Simulation summary

DFT-PBEsol gives Li₂CdSiS₃Te [Cm, monoclinic] a hole mass (harmonic mean over directions) of 0.911 m_e, a shear modulus (Hill average) of 16.63 GPa, a Young's modulus (Hill average) of 43.86 GPa, a highest zone-centre vibration of the computed cell of 512.2 cm⁻¹, a Poisson's ratio (Hill average) of 0.318 and a longitudinal speed of sound in a polycrystal of 4.198 km/s.
HISS predicts that Pb₃ZnSn₂Te₆ [Amm2, orthorhombic] has a calculated smallest direct gap of 0.860 eV.
optB88-vdW gives Ca₂Ag₃ [Immm, orthorhombic] a density of states within about 0.2 eV of the Fermi level of 0.461 states/eV per atom.
GW (G0W0 from HSE06) gives AgTaF₆ [P4₂/mcm, tetragonal] a calculated band gap of 7.80 eV.
DFT (LDA) gives L12 TiAl₃ (uniaxial strain ∥ [110]: +0.5%) a volume of 15.0 Å³/atom.
PET-OMat-S (machine-learned potential) predicts that ScLaYAg [P4mm, tetragonal] has a lowest optical phonon at the zone centre (negative if imaginary) of 72.56 cm⁻¹.
SevenNet-0 (machine-learned potential) predicts that PdNiP [P-62m] has a lowest optical phonon at the zone centre (negative if imaginary) of 12.45 cm⁻¹.
DFT-PBEsol gives Nb2TaMo3 [P2/m] a density of states within about 0.2 eV of the Fermi level of 0.637 states/eV per atom, a shear modulus (Hill average) of 81.09 GPa, a Young's modulus (Hill average) of 218.2 GPa, a Drude plasma energy (mean over directions) of 7.598 eV, a resistivity times mean free path, ρλ (mean over directions) of 7.047 10⁻¹⁶ Ω m² and a Poisson's ratio (Hill average) of 0.346.
hybrid DFT (HSE06) gives MgCd₂Hg₂Te₅ [Imm2, orthorhombic] a lowest optical phonon at the zone centre (negative if imaginary) of 23.17 cm⁻¹.
DFT (r2SCAN) predicts that Mg₂NiCu₃ [R-3m, rhombohedral] has a density of states within about 0.2 eV of the Fermi level of 0.340 states/eV per atom, a Drude plasma energy (mean over directions) of 5.341 eV, a Drude plasma energy (in the basal plane) of 5.585 eV, a Drude plasma energy (along c) of 4.818 eV, a resistivity times mean free path, ρλ (mean over directions) of 12.01 10⁻¹⁶ Ω m² and a resistivity times mean free path, ρλ (in the basal plane) of 11.19 10⁻¹⁶ Ω m².
DFT (r2SCAN) gives Rb₄Au₄SeS₃ [Imm2, orthorhombic] a mean electron effective mass of 0.41 m_e.
MACE-MPA-0 (machine-learned potential) predicts that SrAcGaO4 [I4mm] has a formation energy of -2.84 eV/atom.
DFT-PBEsol predicts that ZnTe [I4/m, tetragonal] has a density of 4.809 g/cm³, a mean distance to the nearest neighbour of 2.593 Å, a lattice constant a of 11.16 Å, a lattice constant c of 4.278 Å and a mean distance from Te to its 4 nearest neighbours of 2.646 Å. In experiments on ZnTe (F-43m), the density is 5.636 g/cm³ (300 K).
hybrid DFT (HSE06) gives VSi₂ [Fddd, orthorhombic] (remark: doubtful: it includes the strain energy of another functional's geometry) a formation energy of -0.51 eV/atom. As measured, VSi2 (P6222) has a formation enthalpy of -125.52 kJ/mol (298 K).
DFT (r2SCAN) predicts that BaRuAs [P4/nmm] (on the lattice of BaRuP) has a density of states within about 0.2 eV of the Fermi level of 0.639 states/eV per atom.
r²SCAN+rVV10 predicts that Hf₂Mn [I4/mmm, tetragonal] has a density of states within about 0.2 eV of the Fermi level of 1.125 states/eV per atom and a mean Fermi velocity of 2.850 10⁵ m/s.
optPBE-vdW gives LaIr2 [Fd-3m] a volume of 19.6 Å³/atom. As measured, it has a volume of 18.92 Å³/atom (diffraction).
DFT (r2SCAN) gives TaNbAsP [Pmm2, orthorhombic] a lowest optical phonon at the zone centre (negative if imaginary) of 72.47 cm⁻¹.
DFT-PBEsol predicts that BiNbO₄ [Cmc2₁, orthorhombic] (remark: doubtful) has a mean electron effective mass of 0.78 m_e.
rVV10 gives InBiCl₆ [P312, trigonal] a volume of 29.2 Å³/atom.
DFT-PBEsol predicts that PbTa₂O₆ [P4/mmm, tetragonal] (uniaxial strain ∥ [001]: +1.5%) has an energy relative to the unstrained cell of 2.997 meV/atom and a uniaxial stress, positive in tension of 4.490 GPa.
rVV10 gives Fr₄ZnAs₂ [R-3m, rhombohedral] (with the lattice vectors of Fr₄ZnP₂) (remark: doubtful: the gap is so narrow that the bands may be crossed or inverted) a calculated band gap of 0.04 eV.
MACE-MPA-0 (machine-learned potential) predicts that Ag₂HgSiSe₄ [Pmn2₁, orthorhombic] has a volume of 26.9 Å³/atom.
PBEsol+SOC gives Ir₂PdPtO₈ [Immm, orthorhombic] (remark: doubtful: it includes the strain energy of another functional's geometry) an energy of mixing from IrPdO4 and IrPtO4 in the Cmmm structure of -4.331 meV/atom.
optB88-vdW predicts that anticotunnite Li₂O has a calculated smallest direct gap of 5.425 eV.
r²SCAN+D3(BJ)-ATM gives CdSnZn₂Te₄ [I-4, tetragonal] a volume of 33.6 Å³/atom.
DFT-PBEsol gives NaHf₂N₃ [P-3m1, trigonal] (+0.5% (0001) biaxial strain) a lowest optical phonon at the zone centre (negative if imaginary) of 70.85 cm⁻¹.
DFT-PBEsol predicts that Na₂PbSnCl₆ [R3, rhombohedral] (uniaxial strain ∥ [0001]: -3%) has a volume of 27.7 Å³/atom.
DFT (r2SCAN) gives InGaZnO₄ [R3m, rhombohedral] a volume of 11.6 Å³/atom.
DFT (r2SCAN) predicts that CsRbSe [P4/nmm, tetragonal] has a calculated smallest direct gap of 2.323 eV.
PET-MAD-S 1.6 (machine-learned potential) predicts that RuIr2Zn6Pd3 [Cmmm] has a volume of 13.7 Å³/atom.
DFT (r2SCAN) gives K₂PbHfTe₄ [P2/m, monoclinic] a calculated band gap of 0.61 eV.